Computed values

Crystal, Symmetry, System, expt., Functional, Volume [Å³ per atom]
VCo6Be16, Fd-3m, no spin, -, r2SCAN, 9.0
orthorhombic SrSiO₃, "P2₁2₁2₁, No. 19", -, "SrSiO3 (C2/c): volume = 14.92 Å³/atom (293 K, diffraction)", PBE, 14.7
K2OsO2Cl4, I4/mmm, -, volume = 23.76 Å³/atom (diffraction), r2SCAN+rVV10, 22.5
monoclinic Ca₂Ir₂Si, "C2/c, No. 15", -, volume = 20.21 Å³/atom (diffraction), r2SCAN, 20.2